Task: estimate the DFT-HSE06 result for CrCs$_2$S$_2$ (Ibam).
Answer: magnetic moment 0.8 μB per atom

Q: What does DFT-PBE give for strontium magnesium tungstate (Sr$_2$MgWO$_6$) (I4/m) (-0.8% uniaxial strain parallel to [001])?
A: The volume per atom is 13 A^3/atom.

Task: estimate the DFT-PBEsol result for Ag$_2$Si$_2$Sr (I4/mmm) (P = 1 GPa).
Answer: mean density of states in a window of roughly ±0.2 eV centred on E$_F$ 0.293 states/eV per atom

Q: What does revPBE give for FeCr2S2Se2 (C2/m)?
A: The magnetic moment is 0.3 μB per atom.

Q: What does DFT-PBEsol give for Cl$_6$CsRbS (P4$_2$/mmc)?
A: The density ρ is 3.074 g/cm^3, the avg. NN distance r$_{NN}$ is 2.587 Å, the unit-cell parameter a is 7.079 Å and the unit-cell parameter c is 9.985 Å.

Task: estimate the MS2 result for bcc antimony (remark: doubtful: it includes the strain energy of another functional's geometry).
Answer: energy relative to the R$\bar{3}$m phase 150.3 meV per atom

Q: What does DFT-PBEsol give for beta-mercury sulfide?
A: The modulus of rigidity (Hill average) is 15.59 GPa, the Young's modulus (Voigt–Reuss–Hill average) is 43.05 GPa, the C$_{11}$ is 70.72 GPa, the C$_{12}$ is 54.89 GPa, the C$_{44}$ is 24.47 GPa and the isotropic Poisson ratio (VRH) is 0.381.
Experimentally, it has a C11 of 81.3 GPa (β, 300 K), a C12 of 62.2 GPa (β, 300 K) and a C44 of 26.4 GPa (β, 300 K).

Task: estimate the DFT-PBE result for Mg$_5$O$_6$Zn (C2/m) ([001], [010] shear strain component = +3%) (remark: doubtful).
Answer: hole effective mass (harmonic mean over directions) 1.726 m0

Task: estimate the GFN1-xTB (tight binding) result for carbon (C) (Fd$\bar{3}$m) (biaxially strained by +2% in the (001) plane).
Answer: total energy per atom referenced to zero strain 16.08 meV per atom and average of the two in-plane principal stresses (tension taken as positive) 22.50 GPa

Task: estimate the r2SCAN+rVV10 result for N$_5$Nb$_4$Ta (Amm2) (biaxially strained by +1.6% in the (001) plane).
Answer: mean density of states in a window of roughly ±0.2 eV centred on E$_F$ 0.056 states/eV per atom

Task: estimate the revPBE result for C15 Pd$_2$Sr (with the lattice vectors of SrRh$_2$).
Answer: mean density of states in a window of roughly ±0.2 eV centred on E$_F$ 0.442 states/eV per atom

Task: estimate the DFT-PBEsol result for CaNa$_3$Se$_4$Y (P$\bar{4}$3m).
Answer: bulk modulus B 36 GPa

Q: What does DFT-r2SCAN give for AlAsPTl (P3m1) (with the lattice vectors of InAlPAs)?
A: The modulus of rigidity (Hill average) is 33.52 GPa, the Young's modulus (Voigt–Reuss–Hill average) is 87.47 GPa, the C$_{11}$ is 121.5 GPa, the C$_{12}$ is 54.37 GPa and the C$_{13}$ is 42.14 GPa.

Task: estimate the PET-OMat-S+D3(BJ) (machine-learned potential) result for Ga$_8$Se$_7$Te (P3m1).
Answer: bulk modulus B 31 GPa

Q: What does LDA (VWN) give for AsSbSe$_2$Te (R3m) (remark: doubtful: the gap is so narrow that the bands may be inverted)?
A: The conduction-band effective mass is 0.18 m0.

Q: What does DFT-PBEsol give for anatase HfO2 (I41/amd)?
A: The volume per atom is 14 A^3/atom.
As measured, HfO2 (P21/c) has a volume of 11.53 Å³/atom (diffraction).

Task: estimate the DFT (LDA) result for CaCdSn (P$\bar{6}$2m) ([11$\bar{2}$0], [1$\bar{1}$00] shear strain component = +1.12%).
Answer: mean density of states in a window of roughly ±0.2 eV centred on E$_F$ 0.131 states/eV per atom, total energy per atom referenced to zero strain 0.239 meV per atom and shear stress τ 0.300 GPa

Q: What does DFT-PBE give for Ge$_2$NiPt$_3$Si$_2$ (Pm) (biaxially strained by +0.8% in the (010) plane)?
A: The computed E$_g$ is 0.0 eV.

Q: What does DFT-r2SCAN give for bcc calcium?
A: The volume per atom is 43 A^3/atom.
Experimentally, Ca (Fm-3m) has a volume of 43.63 Å³/atom (299 K, diffraction).

Task: estimate the BLYP result for As$_2$MnPb (R3m) (P = 4 GPa).
Answer: volume per atom 27 A^3/atom

Task: estimate the PW91 result for a sheet of HgCl2.
Answer: computed minimum direct band gap 2.504 eV

Task: estimate the GW (G₀W₀@LDA) result for zinc-blende gallium nitride.
Answer: computed E$_g$ 3.0 eV
In experiments on GaN (F-43m), the band gap is 3.3 eV (zincblende, low temperature).

Q: What does DFT-PBE give for AgLa$_3$S$_7$Si (P6$_3$) (biaxially strained by -1.5% in the (0001) plane)?
A: The total energy per atom referenced to zero strain is 3.416 meV per atom and the average of the two in-plane principal stresses (tension taken as positive) is -1.501 GPa.

Task: estimate the DFT-PBEsol result for Cd$_2$CuSe$_4$Sn (C2/m) (P = 12 GPa).
Answer: mean density of states in a window of roughly ±0.2 eV centred on E$_F$ 0.288 states/eV per atom

Q: What does DFT-r2SCAN give for rock-salt rubidium bromide (biaxially strained by -1.5% in the (110) plane)?
A: The conduction-band effective mass is 0.38 m0.

Task: estimate the DFT-HSE06 result for B2AsSb (P-4m2) (+2% biaxial strain in the (001) plane).
Answer: computed E$_g$ 1.2 eV

Task: estimate the vdW-DF2 result for LiInO2 (P4/mmm) (at 20 GPa).
Answer: mean density of states in a window of roughly ±0.2 eV centred on E$_F$ 0.095 states/eV per atom

Task: estimate the GFN1-xTB (tight binding) result for MoSSe (P$\bar{6}$m2) ([11$\bar{2}$0], [1$\bar{1}$00] shear strain component = +6.75%) (remark: doubtful).
Answer: hole effective mass (harmonic mean over directions) 1.498 m0

Q: What does DFT-PBEsol give for a 2D slab of CCl$_4$OSc$_4$?
A: The unit-cell parameter a is 3.350 Å, the b-axis length is 5.807 Å, the avg. NN distance r$_{NN}$ is 2.370 Å, the vertical distance between the top and bottom atoms is 5.719 Å, the d$_{min}$(Sc–first shell) is 2.237 Å and the longest Sc–X distance (X = first-shell neighbor) is 2.566 Å.

Q: What does DFT-PBEsol give for Cu3Mn (Pmmm) (-3% biaxial strain in the (001) plane)?
A: The magnetic moment is 0.0 μB per atom.

Task: estimate the DFT (LDA) result for AuGaZn (F$\bar{4}$3m).
Answer: computed E$_g$ 0.0 eV

Q: What does GFN1-xTB (tight binding) give for GeSi$_3$ (R3m)?
A: The minimum optical phonon frequency ω$_{min}$ at the Γ point (imaginary modes negative) is 79.61 1/cm.